First-principles data

ScCuSi (10$\bar{1}$0) (P$\bar{6}$2m), film thickness 21.9 Å by PW91 => work function 2.83 eV
Ta$_5$VC$_6$ (100) (C2/m), film thickness 13.2 Å by DFT (PBEsol) => work function 3.68 eV
MgYTl (10$\bar{1}$0) (P$\bar{6}$2m), film thickness 6.5 Å by DFT-LDA => work function 2.92 eV
C (R-3m), sheet, 5 layers by rev-vdW-DF2 => work function 4.46 eV [measured: C (graphene, P63/mmc): work function 4.6 eV (monolayer)]
WPt (101) (P4/mmm), film thickness 11.4 Å by optB88-vdW => work function 5.47 eV
Hf$_2$CO (10$\bar{1}$0) (R$\bar{3}$m), film thickness 5.6 Å by r2SCAN meta-GGA => work function 4.02 eV
TiNbCu$_2$ (001) (P2/m), film thickness 8.8 Å by r2SCAN meta-GGA => work function 4.46 eV
ordered CoAs$_{0.5}$Sb$_{0.5}$ (010) (Cm), film thickness 16.4 Å by r2SCAN meta-GGA => work function 5.02 eV
CoMnAs2 (Pmn21), (100) surface, 6.9 Å film by DFT (PBE) => work function 4.69 eV
HfZrAu4 (C2/m), (100) surface, 13.1 Å film by DFT (PBE) => work function 4.66 eV
TiNbSi$_4$ (110) (F222), film thickness 8.3 Å by DFT (PBEsol) => work function 4.21 eV
NiAgAl$_2$ (010) (C2/m), film thickness 5.7 Å by vdW-DF => work function 4.07 eV
Ta$_2$NbRu$_3$ (110) (P4/mmm), film thickness 6.4 Å by DFT (PBE) => work function 4.18 eV
C14 ZrOs$_2$ (10$\bar{1}$0), film thickness 13.4 Å by DFT (PBEsol) => work function 4.01 eV
VHfS$_4$ (P2/m), two-dimensional (2D) nanosheet, 1 ML by PBE+D3(BJ) => work function 5.84 eV
NiAl$_5$ (001) (P2/m), film thickness 19.4 Å by r2SCAN+rVV10 (remark: doubtful: the cells may differ in a second way, such as a distortion that only some of them made, so their differences needn't come from the stated change) => work function 4.18 eV
Ti$_2$NbAl$_3$ (10$\bar{1}$0) (P$\bar{3}$m1), film thickness 7.8 Å by DFT (PBEsol) => work function 4.09 eV
tetragonal CeCo2Si2(100) (I4/mmm), 5.8 Å thick by DFT (PBEsol) => work function 4.02 eV
HfZrTaSe$_6$, bismuth dopant on a selenium site (Bi$_{Se}$) (next to 2 Ta and 1 Zr) in a sheet, 1/18 substitution by PW91 (remark: doubtful) => work function 4.92 eV
PbSi$_7$ (11$\bar{2}$0) (R3m), film thickness 3.9 Å by DFT-LDA => work function 4.63 eV
VCoSi (110) (F$\bar{4}$3m), film thickness 3.8 Å by r2SCAN meta-GGA => work function 4.40 eV
Sr$_3$Hg$_2$ (100) (P4/mbm), film thickness 9.1 Å by DFT (PBE) => work function 2.80 eV
WRu3 (P63/mmc), (0001) surface, 8.6 Å film by DFT-LDA => work function 4.80 eV
CuSn$_4$, (110)-oriented film, thickness ≈ 8 Å, In substituted for the outermost Sn by DFT (PBE) (remark: doubtful) => work function 3.82 eV
hexagonal close-packed elemental lithium (0001), film thickness 5.1 Å by RPBE => work function 2.83 eV [measured: Li (bcc, Im-3m): work function 2.9 eV (polycrystal, field emission)]
PtPdSi$_2$ (100) (Pmn2$_1$), film thickness 5.4 Å by DFT (PBE) => work function 4.68 eV
bcc Fe (Im-3m), (001) surface, 5.7 Å film by DFT (PBE) => work function 3.96 eV [measured: work function 4.68 eV (bcc, single crystal, (001) face)]
CoPt, (11$\bar{2}$0)-oriented film, approximately 8 Å thick, {110} in cubic notation, with iridium replacing the outermost cobalt by r2SCAN meta-GGA => work function 5.11 eV
CaBi$_2$ (010) (Cmcm), film thickness 8.4 Å by DFT-LDA => work function 3.57 eV
TiPtSe$_2$Te$_2$ (Pm), two-dimensional (2D) nanosheet, thickness of 2 layers by rev-vdW-DF2 (remark: doubtful) => work function 5.21 eV
ordered TaW$_{0.5}$Mo$_{0.5}$ (010) (Immm), film thickness 9.2 Å by WC => work function 4.80 eV
Fe$_2$CoNi (110) (Pmmm), film thickness 8.2 Å by RPBE => work function 4.38 eV